Computed values

| crystal | symmetry | case | theory | remark | result | experimental value |
|---|---|---|---|---|---|---|
| orthorhombic Ru₇Rh | #35 | - | LDA | - | density of states N(E) averaged over approximately E_F ± 0.2 eV 0.831 states/eV per atom | - |
| tetragonal LaTiGaGe₂ | #119 | - | PET-OMat-S (machine-learned potential) | - | frequency of the lowest Γ-point optical mode (negative values denote imaginary frequencies) 90.62 cm-1 | - |
| LaSn2 | I41/amd | - | r²SCAN | - | density of states N(E) averaged over approximately E_F ± 0.2 eV 0.468 states/eV per atom | - |
| rhombohedral BaPdZn₂ | #166 | - | r²SCAN | - | E_form -0.5 eV per atom | - |
| monoclinic Ca₃CoC₄ | #12 | - | GGA-PBEsol | - | cell volume per atom 15 Å^3/atom | - |
| trigonal RaSr₂Se₃ | #164 | - | rev-vdW-DF2 | - | harmonic mean of the directional hole effective masses 0.432 m_e | - |
| cubic Mn₃Si | #223 | - | r²SCAN | doubtful: the run may have ended in a false, metastable or unconverged electronic or spin state | cell volume per atom 11 Å^3/atom | Mn3Si (Fm-3m): volume 11.67 Å³/atom (diffraction) |
| monoclinic C₂F₄ | #14 | at 4 GPa | rVV10 | - | calculated direct gap E_g,dir 4.975 eV | - |
| cubic RuCuAl₂ | #225 | - | WC | - | density of states N(E) averaged over approximately E_F ± 0.2 eV 0.406 states/eV per atom; average Fermi velocity 6.857 10⁵ m/s | - |
| tetragonal LiAcPb₂Se₄ | #139 | - | GGA-PBEsol | doubtful | average high-frequency dielectric constant 13.67; direction-averaged n(0) 3.697 | - |
| orthorhombic TiMoCSi | #25 | - | r²SCAN | - | mass density 5.725 g/cm³; mean nearest-neighbour distance 2.263 angstrom; a 2.923 angstrom; unit-cell parameter b 5.631 angstrom; lattice parameter c 6.481 angstrom; mean first-shell distance at the Mo site 2.143 angstrom | - |
| CsAuS | Cmcm | - | PBEsol+D3(BJ) | - | cell volume per atom 30 Å^3/atom | - |
| rhombohedral ZnSe | #160 | - | GGA-PBEsol | - | cell volume per atom 22 Å^3/atom | ZnSe (F-43m): volume 22.55 Å³/atom (diffraction) |
| trigonal HfZr₂SiC₄ | #156 | -0.75% (11-20) biaxial strain | r²SCAN | - | a 3.448 angstrom; lattice parameter c 11.35 angstrom; mass density 6.165 g/cm³; mean nearest-neighbour distance 2.064 angstrom; d_min(Si–first shell) 1.882 angstrom; longest center-to-vertex distance in the Si coordination polyhedron 2.085 angstrom | - |
| tetragonal Sc₃TiRh₂ | #99 | - | MS-B86bl | - | cell volume per atom 19 Å^3/atom | - |
| tetragonal Sc₄SiSe₃ | #139 | uniaxial [100] strain of +2%, laterally clamped | r²SCAN | - | frequency of the lowest Γ-point optical mode (negative values denote imaginary frequencies) 99.45 cm-1 | - |
| orthorhombic RbO₂Cl | #63 | +1% (001) biaxial strain | r²SCAN | without LO-TO splitting | maximum zone-center phonon frequency (no LO-TO splitting) 828 cm-1 | - |
| orthorhombic Co₄Pt | #71 | - | LDA | - | density of states N(E) averaged over approximately E_F ± 0.2 eV 1.151 states/eV per atom; degree of spin polarisation around E_F -66.54 %; largest local spin magnetic moment μ_spin 1.673 Bohr magnetons | - |
| tetragonal ScRh₂Ni | #123 | constrained to the ScRh₂Pt lattice | r2SCAN+rVV10 | - | density of states N(E) averaged over approximately E_F ± 0.2 eV 1.019 states/eV per atom; average Fermi velocity 3.321 10⁵ m/s; degree of spin polarisation around E_F -5.53 %; largest local spin magnetic moment μ_spin 0.693 Bohr magnetons | - |
| tetragonal zircon BiVO4 | I41/amd | +3% uniaxial strain along [001] | r²SCAN | - | E_strain 7.908 meV per atom; axial stress under uniaxial loading (tensile positive) 5.792 GPa | - |
| orthorhombic TaTi₂N₃ | #38 | - | BLYP | - | density of states N(E) averaged over approximately E_F ± 0.2 eV 0.684 states/eV per atom | - |
| TaS2 | R-3m | +2.25% shear strain between [11-20] and [1-100] | rVV10 | - | calculated energy gap 0.0 eV | - |
| K2HgSe | Fm-3m | - | r²SCAN | - | harmonic mean of the directional hole effective masses 0.611 m_e | - |
| FeAsTe | P21/c | -3% uniaxial strain along [010], other dimensions held | r²SCAN | - | calculated direct gap E_g,dir 0.920 eV | - |